Computed values

* InVO3 (indium vanadium oxide) (No. 14), NM calculation: r2SCAN+U calculated band gap 0.83 eV
* Al3V3Si2B2O16 (No. 1): hybrid DFT (HSE06) calculated band gap 2.76 eV
* elemental tin (No. 229): DFT (r2SCAN) calculated band gap 0.00 eV [expt.: Sn (α): band gap 0.0 eV (0 K, direct)]
* Bi2HgB8N8 (No. 166): vdW-DF3-opt2 calculated band gap 0.00 eV
* BaRe4O12 (Im-3m): DFT (r2SCAN) calculated band gap 0.00 eV
* tantalum dioxide fluoride (No. 152): hybrid DFT (HSE06) calculated band gap 4.69 eV [expt.: TaO2F (perovskite-type with empty A site, Pm-3m): band gap 4.1 eV (powder, diffuse reflectance)]
* Mg5Se3 (Cmcm): r2SCAN+rVV10 calculated band gap 0.00 eV
* Mn5PtAs2 (manganese platinum arsenide) (No. 140): r2SCAN+rVV10 calculated band gap 0.00 eV
* molybdenum monoboride (No. 225): DFT (r2SCAN) calculated band gap 0.00 eV [expt.: MoB (phase not stated): band gap 0 eV (a metal, no gap)]
* Mg4BeSi5F30 (No. 1): hybrid DFT (HSE06) calculated band gap 10.01 eV
* Nb5N2 (C2221): DFT (r2SCAN) calculated band gap 0.00 eV
* ZrSbF7 (No. 67): hybrid DFT (HSE06) calculated band gap 5.01 eV
* Cu5Ti5Ta4VO25 (No. 4): hybrid DFT (HSE06) calculated band gap 1.70 eV
* LiY2Cr3O6(CO3)2 (No. 2): hybrid DFT (HSE06) calculated band gap 4.68 eV
* Ag2GaAlTe4 (I-4): hybrid DFT (HSE06) calculated band gap 1.59 eV
* Ca2Bi2(PO4)3Cl (P1): hybrid DFT (HSE06) calculated band gap 5.26 eV